When Zn2Hg2BeSe5 (I-4m2) is calculated with rVV10 (remark: doubtful: the gap is so narrow that the bands may be crossed or inverted), the calculated smallest direct gap is 0.100 eV. We ran DFT-HSE06 on Ba2LaAgF8 (I4/mmm) and found that its calculated smallest direct gap is 5.590 eV. When ordered ZrS1.25Se0.75 (Pm) is calculated with r2SCAN0, the calculated smallest direct gap is 2.249 eV. When ordered In0.5Al0.5P (P-4m2) (at p = 0.5 GPa) is calculated with DD-r2SCANH, the calculated smallest direct gap is 2.332 eV. Experiment gives In0.5Al0.5P (alloy, F-43m) a smallest direct gap of 2.69 eV (film, 5 K). When Li4AgBr5 (R3m) is calculated with DFT-HSE06, the calculated smallest direct gap is 3.827 eV. We ran DFT-HSE06 on beryllium selenide (P42/mnm) and found that its calculated smallest direct gap is 4.313 eV. Experimentally, BeSe (zincblende, F-43m) has a smallest direct gap of 5.5 eV (direct gap at zone centre). We ran GW (G₀W₀@HSE06) on NaGaGeO4 (I-4) and found that its calculated smallest direct gap is 6.793 eV. We ran TASK on MgZn3Se3Te (P3m1) (-1% biaxial strain in the (11-20) plane) and found that its calculated smallest direct gap is 1.901 eV. We ran DFT-PBEsol on HfAu2Cl2Br4 (C2/m) (in the unit cell of Tl2HfCl2Br4) (remark: doubtful: two programs disagree under PBEsol) and found that its calculated smallest direct gap is 1.052 eV. When antiperovskite PbSr3O (biaxially strained by +2% in the (110) plane) is calculated with HISS+SOC (remark: doubtful: the gap is so narrow that the bands may be crossed or inverted), the calculated smallest direct gap is 0.032 eV. We ran HISS on cinnabar (mercury sulfide) (P3221) (sheared by +2.25% between the [0001] and [1-100] axes) and found that its calculated smallest direct gap is 3.007 eV. Experimentally, unstrained HgS (P3121) has a band gap of 2.0 eV (red form). When Na4Cs4PoTe3 (I4mm) is calculated with DFT-r2SCAN, the calculated smallest direct gap is 2.469 eV. We ran DFT-HSE06 on SnLaSbO6 (P312) and found that its calculated smallest direct gap is 5.178 eV. When TiGeO4 (I-4m2) (under biaxial strain of -3.6% in the (110) plane, other dimensions fixed) is calculated with DFT-HSE06, the calculated smallest direct gap is 4.454 eV, the elastic strain energy is 43.31 meV per atom and the average in-plane stress (σxx + σyy)/2 (tensile > 0) is -18.97 GPa. We ran DFT-HSE06 on WN2 (P-6m2) (+2.4% biaxial strain in the (10-10) plane) and found that its calculated smallest direct gap is 1.746 eV. When SrCaMgAsSb (Cmc21) is calculated with DFT-PBEsol, the calculated smallest direct gap is 1.026 eV.